{"formula": "KTaO3", "sg": "Pm-3m", "case": "started as Pm-3m", "xc": "PET-OMAD-S (machine-learned potential)", "GH [GPa]": 119.9, "VRH Young's modulus [GPa]": 297.9, "elastic stiffness coefficient c11 [GPa]": 428.9, "elastic stiffness coefficient c12 [GPa]": 74.64, "elastic stiffness coefficient c44 [GPa]": 91.88, "ν_VRH": 0.242, "lab value": "shear modulus 124 GPa, Young's modulus 316 GPa, C11 393.6 GPa, C12 103 GPa (cubic, single crystal, 298 K), C44 99 GPa (cubic perovskite, single crystal, Brillouin scattering), Poisson's ratio 0.27"}